{"compound": "SrAl2HfO6", "space_group": "P4/mmm", "system": "at 3 GPa", "method": "DFT-PBE", "lattice constant a [Å]": 3.700, "lattice constant c [Å]": 7.416, "density [g/cm³]": 6.805, "mean distance to the nearest neighbour [Å]": 1.988, "shortest distance from Hf to its first shell of neighbours [Å]": 2.451, "longest distance from Hf to its first shell of neighbours [Å]": 2.616}
{"compound": "SrZrO3", "space_group": "Pm-3m", "system": "at 20 GPa", "method": "MACE-MPA-0 (machine-learned potential)", "lowest optical phonon at the zone centre (negative if imaginary) [cm⁻¹]": -57.74}
{"compound": "hcp osmium", "method": "DFT-r2SCAN", "volume [Å³/atom]": 14.0, "observed": "volume 13.99 Å³/atom (diffraction)"}
{"compound": "PbS", "space_group": "I4/mmm", "method": "r2SCAN+rVV10", "density [g/cm³]": 7.557, "mean distance to the nearest neighbour [Å]": 2.970, "lattice constant a [Å]": 4.200, "lattice constant c [Å]": 5.961, "shortest distance from Pb to another atom [Å]": 2.970, "observed": "PbS (rock salt, Fm-3m): density 7.6 g/cm³ (300 K)"}
{"compound": "In3Ga2Sb5", "space_group": "R3m", "system": "+0.75% biaxial strain in the (0001) plane", "method": "DFT (LDA)", "volume [Å³/atom]": 31.8}
{"compound": "rock-salt titanium nitride", "space_group": "Fm-3m", "method": "DFT-PBEsol", "remark": "without LO-TO splitting", "highest zone-center phonon [cm-1]": 536}
{"compound": "monoclinic HfGe3Si2N8", "space_group": "Pm", "method": "MACE-MPA-0 (machine-learned potential)", "formation energy [eV/atom]": -0.64}
{"compound": "cubic Sr2PbTiO6", "space_group": "Fm-3m", "method": "DFT-r2SCAN", "volume [Å³/atom]": 13.5}
{"compound": "Cu3Au-type CrPt3", "method": "optB88-vdW", "calculated band gap [eV]": 0.00}
{"compound": "orthorhombic ordered GaP0.75As0.25", "space_group": "Amm2", "system": "+1.5% uniaxial strain along [100]", "method": "GFN1-xTB (tight binding)", "energy relative to the unstrained cell [meV/atom]": 1.430, "uniaxial stress, positive in tension [GPa]": 1.349}
{"compound": "trigonal ScCu2InO4", "space_group": "P-3m1", "system": "-1.5% biaxial strain in the (0001) plane", "method": "DFT-r2SCAN", "volume [Å³/atom]": 13.0}
{"compound": "trigonal W2Mo", "space_group": "P-3m1", "system": "+3% biaxial strain in the (0001) plane, other dimensions held", "method": "EAM (force field)", "energy relative to the unstrained cell [meV/atom]": 56.64, "mean in-plane stress, positive in tension [GPa]": 18.02}
{"compound": "monoclinic HfTi5C3N3", "space_group": "Cm", "system": "+1.2% biaxial strain in the (100) plane", "method": "PET-MAD-S 1.6 (machine-learned potential)", "energy relative to the unstrained cell [meV/atom]": 5.393, "mean in-plane stress, positive in tension [GPa]": 6.865}
{"compound": "trigonal RbAgGeF6", "space_group": "P3m1", "system": "-0.8% uniaxial strain along [0001]", "method": "DFT-PBE", "mean transverse strain [%]": 0.096}
{"compound": "orthorhombic CrFeHfGe2", "space_group": "Pbcm", "method": "DFT-PBE", "largest spin moment on one atom [μB]": 0.250}
{"compound": "ZnGa6SiN8", "space_group": "P-42m", "method": "PET-OMat-S (machine-learned potential)", "remark": "without LO-TO splitting", "highest zone-center phonon [cm-1]": 779}
{"compound": "orthorhombic Ni3Cu3Sn2", "space_group": "Pmm2", "system": "-1% uniaxial strain along [001]", "method": "DFT-PBE", "calculated band gap [eV]": 0.00}
{"compound": "monoclinic PtIrSi2", "space_group": "P21/m", "method": "SevenNet-l3i5 (machine-learned potential)", "volume [Å³/atom]": 15.1}
{"compound": "cubic Ba2BiTaO6", "system": "-0.5% biaxial strain in the (110) plane", "method": "PET-OMat-S (machine-learned potential)", "energy relative to the unstrained cell [meV/atom]": 0.528, "mean in-plane stress, positive in tension [GPa]": -1.053}
{"compound": "Ba2CoTaO6", "space_group": "P4/mmm", "system": "at 12 GPa", "method": "PET-OMat-S (machine-learned potential)", "volume [Å³/atom]": 12.7}
{"compound": "tetragonal TiSi4C5", "space_group": "I-4m2", "method": "PET-OMat-S (machine-learned potential)", "lowest optical phonon at the zone centre (negative if imaginary) [cm⁻¹]": 145.3}
{"compound": "monoclinic Pr3Mn9Ga2Ge3", "space_group": "Pm", "method": "DFT-PBE", "remark": "4f levels left out", "calculated gap between filled and empty bands at the mesh's k-points, which can be wider than the band gap (0 if under 0.1 eV) [eV]": 0.00}
{"compound": "hexagonal AgCuSn2", "space_group": "P-6m2", "method": "PET-OMat-S (machine-learned potential)", "formation energy [eV/atom]": 0.01}
{"compound": "tetragonal NaAgSe", "space_group": "P4/nmm", "method": "r2SCAN+rVV10", "remark": "without LO-TO splitting", "highest zone-center phonon [cm-1]": 179}
{"compound": "tetragonal ordered Mg0.5Zn2.5Bi2", "space_group": "P-42m", "method": "DFT-PBE", "volume [Å³/atom]": 29.3}
{"compound": "MnCo2Ni", "space_group": "P4/mmm", "method": "MACE-MPA-0 (machine-learned potential)", "volume [Å³/atom]": 11.4}
{"compound": "delta-TaN", "space_group": "Fm-3m", "method": "DFT-PBE", "mean Fermi velocity [10⁵ m/s]": 10.29}
{"compound": "MgZnO2", "space_group": "Cm", "system": "+4.5% uniaxial strain along [001]", "method": "SevenNet-0 (machine-learned potential)", "volume [Å³/atom]": 12.5}
{"compound": "NbF5", "space_group": "I4/m", "system": "on the lattice of BiF5", "method": "PET-OMat-S+D3(BJ) (machine-learned potential)", "shear modulus (Hill average) [GPa]": 12.11, "Young's modulus (Hill average) [GPa]": 28.47, "elastic constant C11 [GPa]": 14.09, "elastic constant C12 [GPa]": 8.30, "elastic constant C13 [GPa]": -1.80, "elastic constant C33 [GPa]": 135.1}
{"compound": "CoNi2Cu2", "space_group": "R-3m", "method": "EAM (force field)", "volume [Å³/atom]": 11.3}
{"compound": "monoclinic Cu3In2AlO6", "space_group": "C2/m", "system": "+1% biaxial strain in the (001) plane", "method": "SevenNet-0 (machine-learned potential)", "volume [Å³/atom]": 13.0}
{"compound": "orthorhombic W2Ir3Co3", "space_group": "Amm2", "method": "DFT-PBEsol", "density of states within about 0.2 eV of the Fermi level [states/eV per atom]": 0.697, "spin polarisation near the Fermi level [%]": 1.29, "largest spin moment on one atom [μB]": 0.504}